First-principles data

PET-OMat-S (machine-learned potential) run on CrMn2Ga [Fm-3m], (001) biaxial strain, ε = +2.4% finished: volume = 12.2 Å3/atom
DFT-HSE06 run on silver orthophosphate (Ag3PO4) [P-3m1] finished: calculated minimum direct band gap = 2.446 eV
BLYP run on SrPtAl3 [I4mm] finished: volume = 22.3 Å3/atom
PET-OMat-S (machine-learned potential) run on BaFe2PAs [I4mm] finished: lowest optical phonon frequency at Γ (imaginary shown as negative) = 89.38 cm-1
DFT-HSE06 run on Ba6HfO8 [Fm-3m], at 1 GPa finished: calculated minimum direct band gap = 3.860 eV
r²SCAN+SOC run on Ti4Pt [R-3m], on the lattice of V4Pt finished: D(E) averaged from about 0.2 eV below to about 0.2 eV above E_F = 1.109 states/eV per atom
ωB97X run on Ba3Pb2SnS6 [C2] finished: calculated energy band gap = 6.63 eV
RPA@r²SCAN run on CaOF [C2/m] finished: formation energy per atom = -3.19 eV atom⁻¹
DFT-r2SCAN run on RbAgSc2S4 [P-6m2] finished: average high-frequency dielectric constant = 6.152, directionally averaged long-wavelength refractive index = 2.480, optical anisotropy Δn (n_e − n_o) = -0.261
LAK run on CaCu2GeS4 [I222] finished: average electron effective mass = 0.77 m₀
DFT-PBEsol run on TaAg2Cu3 [P4mm], at 4 GPa finished: volume = 13.8 Å3/atom
DFT-r2SCAN run on TaPt8 [I4/mmm], under uniaxial strain of -0.8% in the [100] direction finished: calculated energy band gap = 0.00 eV
DFT-r2SCAN run on Na2InAlSeS3 [P1] finished: lowest optical phonon frequency at Γ (imaginary shown as negative) = 74.18 cm-1, average high-frequency dielectric constant = 4.164, directionally averaged long-wavelength refractive index = 2.041
DFT-HSE06 run on K2NaBi [P63/mmc], (0001) biaxial strain, ε = -3% finished: lattice strain Δd/d_0 of the (0001) planes = 1.559 %
DFT-HSE06 run on Sr2Y2AgAuSe2Te4 [Amm2] finished: calculated energy band gap = 1.53 eV
DFT-HSE06 run on InGaN2 [R3m], (0001) biaxial strain, ε = +2% finished: calculated energy band gap = 1.18 eV [observed: In0.5Ga0.5N (alloy, wurtzite, P63mc): band gap = 1.75 eV (film, 295 K, optical absorption)]
DFT-PBEsol run on Ca2SrTi2O7 [I4/mmm] finished: Debye temperature (elastic) = 679.6 K
BEEF-vdW run on NbCoSi [F-43m], +4.5% uniaxial strain along [111] finished: calculated energy band gap = 0.85 eV
PET-OMat-S (machine-learned potential) run on VPdS2 [P-6m2] finished: compression modulus = 107 GPa
DFT-PBEsol run on SZO (SrZrO3) [Imma] finished: lowest optical phonon frequency at Γ (imaginary shown as negative) = 72.87 cm-1
DFT-PBEsol run on KSr2O6I [R-3], (11-20) biaxial strain, ε = +1.5% finished: lowest optical phonon frequency at Γ (imaginary shown as negative) = 80.34 cm-1, average high-frequency dielectric constant = 3.300, directionally averaged long-wavelength refractive index = 1.817
TM run on Mg2GeSe4 [Fd-3m] finished: volume = 22.7 Å3/atom
PET-MAD-S 1.6+D3(BJ) (machine-learned potential) run on Bi4Sb2Se3 [P-3m1] finished: formation energy per atom = -0.17 eV atom⁻¹
PET-OMat-S (machine-learned potential) run on Cu2InGaS4 [I-42m] (remark: without LO-TO splitting) finished: highest Γ-point phonon frequency = 339 cm-1
DFT-r2SCAN run on Ga7As4Sb3 [R3m], external pressure of 8 GPa (remark: without LO-TO splitting) finished: highest Γ-point phonon frequency = 299 cm-1
DFT-PBEsol run on BaPdInGa [R3m] finished: D(E) averaged from about 0.2 eV below to about 0.2 eV above E_F = 0.725 states/eV per atom, Fermi velocity averaged over the Fermi surface = 4.198 10⁵ m/s
PBEsol+DMFT run on CuVO3 [Cmcm] finished: largest local d moment surviving at long times in the paramagnet = 0.685 μB, largest equal-time local magnetic moment of any d shell = 1.669 μB, quasiparticle mass enhancement = 1.274
PET-OMat-S (machine-learned potential) run on Mg4PdGa [I422] finished: formation energy per atom = -0.36 eV atom⁻¹
DFT-r2SCAN run on Ba5Sb4O15 [P-3m1] (remark: without LO-TO splitting) finished: highest Γ-point phonon frequency = 756 cm-1
HSE12s run on Al4Se3S2 [C2/m] finished: volume = 19.4 Å3/atom
HSE06+D3 run on Ga2PbBr6 [R3], (0001) biaxial strain, ε = -1.5% finished: volume = 34.8 Å3/atom
DFT (LDA) run on TaIrSi [F-43m] (remark: doubtful) finished: average high-frequency dielectric constant = 18.11, directionally averaged long-wavelength refractive index = 4.255